Calculated properties

| Formula | Space group | Case | Method | Remark | Result | experiment |
|---|---|---|---|---|---|---|
| Y₂ScGaAlN₅ | Cm | +1.5% strain applied along the [100] axis | PET-OMAD-S (machine-learned potential) | - | volume per atom 11.8 A^3/atom | - |
| Ga₇AlN₆Sb₂ | Pm | - | PBEsol | - | electronic density of states near the Fermi level (within about 0.4 eV) 0.175 states/eV per atom | - |
| Ga₂AlN₃ | P3m1 | +1% (0001) biaxial strain | GW (G0W0 from LDA) | - | calculated direct gap Eg,dir 3.577 eV | Ga2AlN3 (alloy, P63mc): band gap 4.09 eV (film, photoluminescence peak) |
| AuIn₃ | P4₂/mnm | - | PBEsol | - | electronic density of states near the Fermi level (within about 0.4 eV) 0.427 states/eV per atom | - |
| YInF₆ | P4/mmm | - | PET-MAD-S 1.6 (machine-learned potential) | - | bulk modulus B0 87 GPa | - |
| LuInSn | Imma | - | revPBE | - | volume per atom 27.1 A^3/atom | - |
| TaCrCN | P3m1 | - | PBEsol | - | density 11.21 g cm⁻³; mean nearest-neighbor separation 2.089 angstrom; a 2.845 angstrom; c lattice constant 5.471 angstrom; average distance from the Cr site to its 6 nearest neighbors 2.067 angstrom | - |
| ZrWMo₄N₆ | P3m1 | -2.4% strain applied along the [11̄00] axis | PBEsol | - | volume per atom 10.0 A^3/atom | - |
| rock-salt PbTe | Fm-3m | +0.8% biaxial strain in the (111) plane | LDA | - | calculated band-gap energy 0.47 eV | unstrained PbTe (NaCl type, Fm-3m): band gap 0.29 eV (at L) |
| GeSe | P6₃mc | pressure: 2 GPa | r²SCAN | - | calculated band-gap energy 0.63 eV | GeSe (Pnma) at ambient pressure: band gap 1.0 eV (single crystal, optical absorption) |
| Al4P3As | Pm | -1.5% biaxial strain in the (100) plane | PBEsol | - | a 9.613 angstrom; b 3.847 angstrom; c lattice constant 9.421 angstrom; density 2.773 g cm⁻³; mean nearest-neighbor separation 2.360 angstrom; minimum first-shell distance around Al 2.343 angstrom | - |
| MnPd₂ | Pnma | - | r²SCAN | - | net magnetic moment μ 0.00 μB/atom | - |
| YAgSn | P6̄2m | - | PET-OMAD-S (machine-learned potential) | - | lowest zone-centre optic mode frequency (negative when imaginary) 61.09 cm-1 | - |
| InGa₆AlN₈ | P4̄2m | -1.2% (001) biaxial strain | PBE | - | strain energy Es 2.914 meV/atom; average of the two in-plane principal stresses (tension taken as positive) -3.024 GPa | - |
| TiVS₄ | - | atomically thin sheet | PBEsol | doubtful | maximum atom-resolved spin moment 0.168 μ_B | - |
| IrRh | P3̄m1 | fixed IrPt cell | PBEsol | - | mean nearest-neighbor separation 2.729 angstrom; average distance from the Rh site to its 12 nearest neighbors 2.747 angstrom | - |